Computed values

ZnTiF6 in Fm-3m | PET-MAD-S 1.6 (machine-learned potential) | E_f: -3.29 eV/atom
orthorhombic BaSbP in Cmmm, at 4.5 gigapascals | r²SCAN | cell volume per atom: 28.1 A^3/atom
trigonal TiV2CN2 in P-3m1 | PET-OMAD-S (machine-learned potential) | elastic modulus C44: 173.5 GPa | isotropic Poisson ratio (VRH): 0.258 | v_L (polycrystal): 8.967 km/s | polycrystalline transverse sound velocity: 5.119 km/s | θ_D from the mean sound velocity: 818.9 K
orthorhombic KLiTe in Pnma | PET-OMat-S (machine-learned potential) (remark: without LO-TO splitting) | highest Γ-point phonon frequency: 286 cm⁻¹
GaAl5PAs5 in P3m1 | GGA-PBEsol | polycrystalline transverse sound velocity: 3.252 km/s | θ_D from the mean sound velocity: 382.4 K
Ta8In in I4/mmm | r²SCAN | ρ_calc: 15.65 g/cm^3 | mean nearest-neighbor separation: 2.837 angstrom | lattice parameter along the a axis: 9.861 angstrom | lattice parameter c: 3.410 angstrom | mean In-site bond distance (CN = 8): 2.935 angstrom
In4GaAlAs6 in P3m1 | r²SCAN | cell volume per atom: 26.6 A^3/atom
Lu2NS in R3m | AM05 | N(E) within ~0.2 eV of E_F: 0.381 states/eV per atom | average Fermi velocity: 4.324 10⁵ m/s
tetragonal TiW2 in I4/mmm | r²SCAN | in-plane ρ_0 × λ (⊥ c): 5.722 10⁻¹⁶ Ω m² | c-axis resistivity–mean free path product: 12.62 10⁻¹⁶ Ω m² | E − E(P-3m1): 30.73 meV atom⁻¹
wurtzite BeSe in P63mc, +4.5% shear strain between [1-100] and [11-20] | GFN1-xTB (tight binding) | ΔE vs. the undeformed cell: 7.488 meV atom⁻¹ | shear stress: 3.131 GPa
PbGe3Si6 in Imm2 | r²SCAN | lowest zone-center optical phonon frequency (negative if imaginary): 38.80 cm⁻¹
hexagonal Nb2MoAlC2 in P63mc | rev-vdW-DF2 | N(E) within ~0.4 eV of E_F: 0.411 states/eV per atom
tetragonal MoRu2Ag in P4/mmm | GGA-PBEsol | E_f: 0.32 eV/atom
Al5P2AsBi2 in I-4m2 | HSE06 | theoretical direct band gap: 0.920 eV
Ag4Si in Im-3m | AM05 | E_f: 0.26 eV/atom
As2O3 in P31c, at 2.5 GPa | r²SCAN | theoretical band gap: 3.08 eV [lab value: As2O3 (phase not stated) at ambient pressure: band gap 4.0 eV]
hexagonal Ta2P3 in P-6m2 | GGA-PBEsol | elastic modulus C33: 437.4 GPa | elastic modulus C44: 103.8 GPa | direction-averaged Drude plasma frequency: 3.166 eV | intraband plasma energy for polarisation parallel to the basal plane: 3.271 eV | c-axis Drude plasma frequency: 2.944 eV | bulk resistivity × MFP, directional mean: 21.28 10⁻¹⁶ Ω m²
TlTeS in Cmcm, at 4.5 GPa | r²SCAN (remark: doubtful) | N(E) within ~0.2 eV of E_F: 0.357 states/eV per atom
open-framework Si (Si24) in Cmcm | LDA | cell volume per atom: 21.2 A^3/atom [lab value: Si (Fd-3m): volume 20.02 Å³/atom (diffraction)]
Na2CuPS4 in I-42m | HSE06 | theoretical direct band gap: 2.702 eV
Gd3ScO in Pm-3m, +1.2% biaxial strain in the (001) plane | GGA-PBEsol (remark: not the ground state) | lowest zone-center optical phonon frequency (negative if imaginary): 97.63 cm⁻¹
Sc8Zr2ZnIn in I4/mmm | HSE06 | cell volume per atom: 23.4 A^3/atom
tetragonal TaSc2Ru3 in P4/mmm | r²SCAN | ρ_calc: 9.855 g/cm^3 | mean nearest-neighbor separation: 2.717 angstrom | lattice parameter along the a axis: 3.170 angstrom | lattice parameter c: 9.628 angstrom | mean Sc-site bond distance (CN = 14): 2.954 angstrom
rhombohedral HfHgS2 in R-3m | GGA-PBEsol (remark: without LO-TO splitting) | highest Γ-point phonon frequency: 329 cm⁻¹
triclinic SeICl in P1 | HSE06+D3 | lowest zone-center optical phonon frequency (negative if imaginary): 28.65 cm⁻¹
Ba2Cu3 in R-3m | LDA | N(E) within ~0.2 eV of E_F: 0.457 states/eV per atom
trigonal Ti3S4Te2 in P3m1 | HSE06+D3(BJ) | B_0: 46 GPa
orthorhombic Ti2MoAu in Ama2 | r²SCAN | cell volume per atom: 16.2 A^3/atom
rhombohedral Sb2S2Se in R-3m | r2SCAN+D3(BJ) (remark: without LO-TO splitting) | highest Γ-point phonon frequency: 281 cm⁻¹
tetragonal BaMnGa2Ge in P4/mmm | N12 | lowest zone-center optical phonon frequency (negative if imaginary): 102.3 cm⁻¹
orthorhombic ordered Zn0.75Hg0.25S0.75Te0.25 in Pmm2, in the Cd3HgS3Te lattice | PET-MAD-S 1.6 (machine-learned potential) | lowest zone-center optical phonon frequency (negative if imaginary): 13.14 cm⁻¹
tetragonal ScSbSe in P4/nmm | HSE06 | theoretical band gap: 0.00 eV